DFT results

According to MACE-MPA-0 (machine-learned potential), Li3UO4 (I4/mmm) (remark: without LO-TO splitting) has an ω_max(Γ) of 537 cm⁻¹.
According to PBEsol, wurtzite ZnO (P63mc) (remark: without LO-TO splitting) has an ω_max(Γ) of 535 cm⁻¹. As measured, it has a highest zone-centre phonon of 551.7 cm⁻¹ (single crystal, 10 K, inelastic neutron scattering).
At the PET-OMat-S (machine-learned potential) level, BaPtSn3 (I4mm) shows a softest optical mode frequency at q = 0 (negative if unstable) of 57.00 cm⁻¹.
According to r2SCAN, Li2TaBiO6 (R3) (biaxial ε_∥ = +0.5%, (0001) plane) has a ΔE vs. the undeformed cell of 0.383 meV per atom and an average in-plane stress (σ_xx + σ_yy)/2 (tensile > 0) of 1.112 GPa.
At the HSE06 level, HfZr4Zn3 (P4/mmm) (remark: doubtful: it includes the strain energy of another functional's geometry) shows a ΔH_f of -0.19 eV atom⁻¹.
At the r2SCAN+rVV10 level, Cd2MnS3 (P6_3mc) (+3% equibiaxial strain in (11-20), other strain components zero) (remark: not the ground state) shows a magnetic moment of 0.83 μB per atom.
According to HSE06, RuIrGe2 (Pmc2_1) has a ΔH_f of -0.44 eV atom⁻¹.
At the r2SCAN-L level, HfV2In4 (I4/mmm) shows a calculated VBM–CBM gap of 0.00 eV.
According to PET-MAD-S 1.6 (machine-learned potential), LuAlCO (P63mc) (remark: without LO-TO splitting) has an ω_max(Γ) of 748 cm⁻¹.
At the MACE-MPA-0 (machine-learned potential) level, CuCoZnGa (F-43m) shows a ΔH_f of -0.11 eV atom⁻¹.
According to SevenNet-l3i5 (machine-learned potential), ordered Sn0.25Ge0.75 (R3m) has a volume of 26.3 Å^3/atom.
According to MS2, SrMg2H6 (P4/mmm) (pressure: 8 GPa) has a volume of 11.0 Å^3/atom.